When Ca2AuNi2 in Immm is calculated with r2SCAN+rVV10, the atomic volume is 18.9 Å³ per atom.

We ran DFT-r2SCAN on Zr4Si2CN in P-3m1, trigonal (-2.25% (0001) biaxial strain) and found that its atomic volume is 15.4 Å³ per atom.

We ran DFT (LDA) on HgMgSe2 in I-42d, tetragonal (+2% axial strain in the [001] direction) and found that its atomic volume is 27.0 Å³ per atom.

We ran MACE-MPA-0 (machine-learned potential) on SnGe2SiS8 in P-4, tetragonal and found that its atomic volume is 25.8 Å³ per atom.

We ran GFN1-xTB (tight binding) on Ge3C4 in R3m, rhombohedral and found that its atomic volume is 12.1 Å³ per atom.

We ran MACE-MPA-0 (machine-learned potential) on VNi2PO7 in Cm, monoclinic and found that its atomic volume is 11.5 Å³ per atom.

When Ge2BiSbSe6 in R3 is calculated with MACE-MPA-0+D3(BJ) (machine-learned potential), the atomic volume is 27.1 Å³ per atom.

We ran DFT-HSE06 on La2SmO4Br in P4/mmm, tetragonal and found that its atomic volume is 19.4 Å³ per atom.

When Ni2HfLaGe2 in P-3m1, trigonal is calculated with DFT-PBEsol, the atomic volume is 17.7 Å³ per atom.

When Al5P4Sb in I-4m2 is calculated with PET-OMAD-S (machine-learned potential), the atomic volume is 22.0 Å³ per atom.

We ran DFT (LDA) on CdI2-type ZrTe2 (+3% axial strain in the [11-20] direction) and found that its atomic volume is 29.0 Å³ per atom.

When PbGeSn2S3Se in Pm is calculated with DFT-PBEsol, the atomic volume is 24.3 Å³ per atom.

When Mg4SnSe2Te3 in R3m (+2% biaxial strain in the (0001) plane) is calculated with DFT-r2SCAN, the atomic volume is 25.9 Å³ per atom.

When AuZn3 (Pm-3n) is measured, the volume is 15.43 Å³/atom (diffraction). When AuZn3 in P63/mmc is calculated with DFT-r2SCAN, the atomic volume is 14.8 Å³ per atom.

When GaAl5P5As in Cm (at 1 GPa) is calculated with PET-OMat-S (machine-learned potential), the atomic volume is 21.0 Å³ per atom.

When NbMoN in P4/nmm (-1% biaxial strain in the (001) plane) is calculated with MACE-MPA-0 (machine-learned potential), the atomic volume is 12.3 Å³ per atom.